Computed values

At the hybrid DFT (HSE06) level, a P substitutional on O in a sheet of Cl4 O1 Os1 Tl1 (on 1 of 4 sublattice sites) shows a work function φ of 6.63 eV.
At the DFT (PBEsol) level, the (110) surface of Fe7Ga3 in C2/m (10.5 Å film) shows a work function φ of 4.33 eV.
According to HISS, the (100) surface of Sn4PSe3 in I4/mmm (8.7 Å film) (remark: doubtful) has a work function φ of 4.35 eV.
According to mBEEF, the Pd1 Ti2 Zn1(1 0 0) surface in No. 139 (3.8 Å slab) has a work function φ of 3.84 eV.
At the DFT (PBEsol) level, the Al2 Hf1 Pd4 Ti1(11$\bar{2}$0) surface in No. 187 (10.6 Å slab) shows a work function φ of 4.54 eV.
According to DFT (LDA), the Ir1 Ni4(1 1 0) surface in No. 87 (11.9 Å slab) (remark: doubtful) has a work function φ of 4.58 eV.
At the hybrid DFT (HSE06) level, a slab cut parallel to the (100) plane of Ba1 Ge1 P1 Rh2 (≈8-Å-thick layer) shows a work function φ of 3.86 eV.
At the DFT (r2SCAN) level, the Ge1 Sc5 Te5(1 0 0) surface in No. 12 (12.1 Å slab) shows a work function φ of 4.00 eV.
At the DFT (PBEsol) level, the Au1 Ba4 Sr1(0 1 0) surface in No. 11 (8.4 Å slab) shows a work function φ of 2.35 eV.
According to DFT (LDA), the (001) surface of rock-salt ScAs in Fm-3m (13.5 Å film) has a work function φ of 4.56 eV.
At the optB88-vdW level, the (110) surface of MgPt2Al in P4/mmm (6.1 Å film) shows a work function φ of 4.28 eV.
According to DFT (PBEsol), the Al2 Ni1(1 0 0) surface in No. 12 (6.4 Å slab) has a work function φ of 4.54 eV.
At the DFT (r2SCAN) level, the La1 Ni2 P1 Sn1(1 0 0) surface in No. 129 (6.4 Å slab) shows a work function φ of 3.50 eV.
At the r2SCAN+SOC level, the Co1 P1 Rh1(1 0 0) surface in No. 129 (3.5 Å slab) (remark: doubtful) shows a work function φ of 4.76 eV.
At the hybrid DFT (HSE06) level, the (11-20) surface of Co2AgAl in P3m1 (5.4 Å film) shows a work function φ of 4.16 eV.
According to r2SCAN+D3(BJ), the (110) surface of ScAg2Zn in P4mm (9.4 Å film) has a work function φ of 3.90 eV.
When C1 Y2 (R-3m) is measured, the work function is 2.9 eV (polycrystal, photoelectron spectroscopy). According to hybrid DFT (HSE06), the C1 Y2(0 0 1) surface in No. 227 (12.8 Å slab) has a work function φ of 2.84 eV.
According to hybrid DFT (HSE06), the Ru2 Si2 Yb1(1 0 0) surface in No. 139 (8.3 Å slab) has a work function φ of 4.35 eV.
According to DFT (LDA), a neutral Li vacancy in a sheet of LiH2N (48-atom cell) has a work function φ of 4.84 eV.
According to DFT (PBEsol), the Ga4 Ni1 Ti5(1 0 1) surface in No. 123 (11.0 Å slab) has a work function φ of 3.96 eV.
According to HISS, the (100) surface of Pd3In2As in Cmc21 (11.6 Å film) has a work function φ of 4.34 eV.
At the DFT (r2SCAN) level, a sheet of Zr3TaSe8 shows a work function φ of 5.13 eV.
At the hybrid DFT (HSE06) level, the Al1 C2 Sn1 Ti4(11$\bar{2}$0) surface in No. 187 (6.2 Å slab) shows a work function φ of 3.50 eV.
At the hybrid DFT (HSE06) level, a slab cut parallel to the (100) plane of Cu5 Ni1 Pt4 (roughly 13 angstroms thick, using the ordered phase's crystallographic axes) (remark: doubtful) shows a work function φ of 4.96 eV.